DFT results

Task: estimate the hybrid DFT (HSE06) result for cubic CaCu5 in #216.
Answer: computed band-gap energy 0.0 eV

Q: What does optB88-vdW give for orthorhombic SrZnO2 in #63?
A: The computed band-gap energy is 2.1 eV.
Experiment gives SrZnO2 (Pnma) a band gap of 3.95 eV (nanostructure, optical absorption edge).

Task: estimate the hybrid DFT (HSE06) result for LaNi3Cu2 in P6/mmm (+1.2% biaxial strain in the (0001) plane).
Answer: computed band-gap energy 0.0 eV
In experiments on unstrained LaNi3Cu2 (Haucke compound, P6/mmm), the band gap is 0 eV (a metal, no gap).

Task: estimate the hybrid DFT (HSE06) result for orthorhombic TiGeSi in #65 (at the lattice parameters of WGeSi).
Answer: computed band-gap energy 0.0 eV

Task: estimate the r2SCAN-L result for ZrGe2 in P6222.
Answer: computed band-gap energy 0.0 eV
Experimentally, ZrGe2 (oC12 (ZrSi2), Cmcm) has a band gap of 0 eV (a metal, no gap).

Q: What does DFT (PBEsol) give for SrAgAs in P-6m2?
A: The computed band-gap energy is 0.0 eV.

Task: estimate the MS0 result for trigonal ordered Hg0.25Zn0.75Se0.25Te0.75 in #156 (remark: doubtful: the gap is so narrow that the bands may be crossed or inverted).
Answer: computed band-gap energy 0.1 eV

Task: estimate the HSEsol+SOC result for NaGeSb in P63mc (+2% biaxial strain in the (0001) plane) (remark: doubtful: the gap is so narrow that the bands may be crossed or inverted).
Answer: computed band-gap energy 0.1 eV

Q: What does DD-RSH-CAM give for trigonal NaBaLaI6 in #143?
A: The computed band-gap energy is 4.6 eV.

Q: What does DFT-LDA give for rhombohedral ordered PbSnSe0.5Te1.5 in #166?
A: The computed band-gap energy is 0.2 eV.

Q: What does r2SCAN+D4 give for monoclinic Tl2LiAgThO4 in #8?
A: The computed band-gap energy is 2.1 eV.

Q: What does PBEsol+DMFT give for H-phase Ti2AlN?
A: The computed band-gap energy is 0.0 eV.
As measured, it has a band gap of 0 eV (MAX phase, a metal, no gap).